Simulation summary

With DFT (LDA), we obtain for B2NSb [P-6m2] a mean atomic volume of 15 A^3/atom.
Calculations on ordered CaHf0.5Zr0.5O3 [P4/mmm] with DFT-PBEsol yield a mean atomic volume of 14 A^3/atom.
Calculations on Al6Co2Mo3 [P-1] with DFT-PBE yield a mean atomic volume of 14 A^3/atom.
With DFT-PBE, we obtain for CsF3Tl [Fm-3m] a mean atomic volume of 23 A^3/atom.
With optB88-vdW, we obtain for Li5NCl2 [R-3m] a mean atomic volume of 14 A^3/atom.
With MACE-MPA-0 (machine-learned potential), we obtain for carborundum [P-6m2] a mean atomic volume of 11 A^3/atom. Experimentally, SiC (24-layer polytype, R3m) has a volume of 10.37 Å³/atom (diffraction).
Calculations on NbO6Pb2Ti [P4/mmm] (+3.6% biaxial strain in the (110) plane) with PET-OMat-S (machine-learned potential) yield a mean atomic volume of 14 A^3/atom.
Calculations on Mn3NSn [R-3m] with DFT-PBE yield a mean atomic volume of 13 A^3/atom.
With DFT-PBE, we obtain for O9Pb3Ti2Zr [P4mm] (+1.5% biaxial strain in the (001) plane) a mean atomic volume of 14 A^3/atom.
Calculations on Na2Li4Cr2O7 [C2] with PBE+U yield a mean atomic volume of 10 A^3/atom.
Calculations on AlB2-type ZrB2 [P6/mmm] (+2.4% uniaxial strain along [11-20]) with PET-OMat-S (machine-learned potential) yield a mean atomic volume of 10 A^3/atom. Experiment gives unstrained ZrB2 (P6/mmm) a volume of 10.18 Å³/atom (diffraction).
With r²SCAN+rVV10, we obtain for GeTeZr [P4/nmm] (+1.2% uniaxial strain along [001]) a mean atomic volume of 22 A^3/atom. In the lab, unstrained GeTeZr (P4/nmm) shows a volume of 21.42 Å³/atom (diffraction).